Simulation summary

Calculations on LaPtGe₃ (space group I4mm, tetragonal) with SevenNet-l3i5 (machine-learned potential) yield a GH of 18.96 GPa, a Young's modulus (Voigt–Reuss–Hill average) of 53.32 GPa, an elastic tensor component C11 of 126.6 GPa, an elastic tensor component C12 of 83.98 GPa, an elastic tensor component C13 of 78.08 GPa and an elastic tensor component C33 of 120.6 GPa. With PET-MAD-S 1.6 (machine-learned potential), we obtain for Ta₃Mo₄ (space group I4/mmm, tetragonal) a GH of 87.24 GPa, a Young's modulus (Voigt–Reuss–Hill average) of 226.4 GPa, an elastic tensor component C11 of 327.7 GPa, an elastic tensor component C12 of 115.5 GPa, an elastic tensor component C13 of 118.0 GPa and an elastic tensor component C33 of 319.1 GPa. With PET-OMAD-S (machine-learned potential), we obtain for wurtzite HgTe (space group P6₃mc, hexagonal) a GH of 10.02 GPa, a Young's modulus (Voigt–Reuss–Hill average) of 27.62 GPa, an elastic tensor component C11 of 51.77 GPa, an elastic tensor component C12 of 35.84 GPa, an elastic tensor component C13 of 25.36 GPa and an elastic tensor component C33 of 63.82 GPa. Measurements on HgTe (F-43m) find a shear modulus of 14.7 GPa and a Young's modulus of 39.4 GPa (290 K, Hill average from single-crystal stiffnesses). Calculations on Mg₂MnSe₃ (space group Imm2, orthorhombic) with PET-OMat-S+D3(BJ) (machine-learned potential) (remark: not the ground state) yield a GH of 12.89 GPa, a Young's modulus (Voigt–Reuss–Hill average) of 35.68 GPa, a Poisson's ratio (Voigt–Reuss–Hill average) of 0.384, a longitudinal acoustic velocity (polycrystalline average) of 4.283 km s⁻¹, a shear sound speed (polycrystalline) of 1.861 km s⁻¹ and a θD from elastic constants of 213.2 K. With MACE-MPA-0 (machine-learned potential), we obtain for ScCoCuIn (space group F-43m, cubic) a GH of 42.10 GPa, a Young's modulus (Voigt–Reuss–Hill average) of 111.7 GPa, an elastic tensor component C11 of 139.4 GPa, an elastic tensor component C12 of 91.07 GPa, an elastic tensor component C44 of 61.01 GPa and a Poisson's ratio (Voigt–Reuss–Hill average) of 0.326. Calculations on ScNiSn (space group F-43m, cubic) with PET-OMat-S (machine-learned potential) yield a GH of 26.58 GPa, a Young's modulus (Voigt–Reuss–Hill average) of 72.87 GPa, an elastic tensor component C11 of 153.1 GPa, an elastic tensor component C12 of 64.61 GPa, an elastic tensor component C44 of 18.65 GPa and a Poisson's ratio (Voigt–Reuss–Hill average) of 0.371. With DFT-r2SCAN, we obtain for BeZn₃Se₄ (space group P-43m, cubic) a GH of 34.80 GPa, a Young's modulus (Voigt–Reuss–Hill average) of 89.30 GPa, an elastic tensor component C11 of 98.85 GPa, an elastic tensor component C12 of 53.39 GPa, an elastic tensor component C44 of 46.32 GPa and a Poisson's ratio (Voigt–Reuss–Hill average) of 0.283. Calculations on LaYAgZn (space group P4mm, tetragonal) with PET-MAD-S 1.6 (machine-learned potential) yield a GH of 20.95 GPa, a Young's modulus (Voigt–Reuss–Hill average) of 55.65 GPa, an elastic tensor component C11 of 70.65 GPa, an elastic tensor component C12 of 44.19 GPa, an elastic tensor component C13 of 44.19 GPa and an elastic tensor component C33 of 81.04 GPa.